DFT results

| Crystal | Symmetry | System | lab value | Functional | Remark | net magnetic moment μ [μB per atom] |
|---|---|---|---|---|---|---|
| MnO2 | P42nm | - | - | r²SCAN | - | 0.00 |
| NiAs-type MnSb | - | - | saturation moment per atom 1.75 μB | AM05 | - | 1.43 |
| Ni2AlFe | P4/mmm | - | - | revPBE | - | 0.86 |
| Mn3PdN antiperovskite | - | spins alternating (111) planes | - | PBEsol | - | 0.00 |
| Cr2Ni6P3 | Pmmn | - | - | PBE | - | 0.35 |
| Ba2Mn2Sb3Bi | Immm | -1.5% biaxial strain in the (001) plane | - | PBE | - | 0.00 |
| FeNi3B2 | Fmm2 | +2% uniaxial strain along [010] | - | PBEsol | not the ground state | 0.34 |
| MnOBr | - | sheet | - | LDA | - | 1.33 |